Formula	Space group	System	Functional	Remark	Result	measured
CaSnF<sub>6</sub>	Fm-3m	(001) surface plane, 12.7 Å thick film	HSE12s	-	E<sub>vac</sub> − E<sub>VBM</sub> 11.5 eV	-
LaMnFeSi<sub>2</sub>	I-4m2	(100) surface plane, 5.9 Å thick film	PBEsol+DMFT	-	long-time d-shell moment in the paramagnet (maximum over sites) 3.290 μB; largest instantaneous d-shell moment m<sub>inst</sub> 3.477 μB	-
eta-Fe<sub>5</sub>Si<sub>3</sub>	-	nickel replacing iron (8-fold site), substituted fraction x = 1/20	DFT-r2SCAN	-	unit-cell edge length a 6.700 angstrom; unit cell dimension c 4.671 angstrom; ⟨d<sub>NN</sub>⟩ (dopant site, 8-fold coordination) 2.368 angstrom; change in average atomic volume -0.171 %	-
Na<sub>3</sub>Ca<sub>3</sub>InP<sub>4</sub>	P6<sub>3</sub>mc	neutral vacant calcium site, 44-atom simulation cell, with respect to the elemental phases	DFT-r2SCAN	-	formation energy 4.4 eV	-
VBiO3	Pnma	(100) surface, 5.6 Å film	DFT-HSE06	doubtful: this k-mesh is coarse for a metal	conduction band minimum below the vacuum level 3.2 eV	-
SrRuAgP	P4/nmm	(100) surface plane, 7.9 Å thick film	DFT (LDA)	-	D(E) averaged from about 0.2 eV below to about 0.2 eV above E<sub>F</sub> 0.663 states/eV per atom	-
ordered Ta<sub>1.5</sub>Nb<sub>1.5</sub>Mo	R-3m	-	HSE12+SOC	-	D(E) averaged from about 0.4 eV below to about 0.4 eV above E<sub>F</sub> 0.873 states/eV per atom; ΔH<sub>mix</sub> relative to Ta<sub>3</sub>Mo<sub>5</sub> (Im-3m) and Ta<sub>3</sub>Nb<sub>5</sub> (Im-3m) 39.05 meV/atom	-
2H-tantalum(IV) sulfide	P6<sub>3</sub>/mmc	-	r2SCAN-L	-	D(E) averaged from about 0.4 eV below to about 0.4 eV above E<sub>F</sub> 0.633 states/eV per atom	-
Pt<sub>3</sub>Sn	P6<sub>3</sub>/mmc	(0001) surface plane, 6.9 Å thick film	r2SCAN+D3(BJ)+SOC	-	work function φ 5.2 eV	-
ordered Na<sub>0.75</sub>Li<sub>0.25</sub>O	Cm	-	DFT-HSE06	-	E<sub>form</sub> -1.1 eV/atom	-
Hf2Ta2SSe7	P3m1	neutral Se vacancy (site 4 of 7), 36-atom cell, from the pure elements	r2SCAN+D3(BJ)	doubtful: the cell's symmetry or starting geometry may have kept it from a lower structure	formation energy 4.0 eV	-
Ru<sub>2</sub>IrO<sub>6</sub>	P-3m1	(10-11) surface plane, 11.2 Å thick film	DFT (LDA)	-	D(E) averaged from about 0.2 eV below to about 0.2 eV above E<sub>F</sub> 0.378 states/eV per atom	-
Ga5P3As2	Imm2	(100) surface, 7.8 Å film	HISS	-	calculated band gap E<sub>g</sub> 2.1 eV	bulk GaAs0.4P0.6 (alloy, F-43m): band gap = 2.1 eV (300 K)
IrCoCuAl	-	(110) film, about 8 Å thick, with Ni for the outermost Al	DFT-r2SCAN	-	D(E) averaged from about 0.2 eV below to about 0.2 eV above E<sub>F</sub> 0.624 states/eV per atom; DOS spin polarization near E<sub>F</sub> -46.90 %; maximum local spin moment 2.096 μB	-
IrPt	P4/nmm	neutral vacant platinum site, Pt-rich limit, 32-atom supercell	DFT (LDA)	doubtful: it includes the strain energy of another functional's geometry	formation energy 2.2 eV	-
Sn3Ge7	Imm2	neutral Sn vacancy (site 3 of 3), 30-atom cell, Sn-rich	MACE-MPA-0 (machine-learned potential)	-	formation energy 1.5 eV	-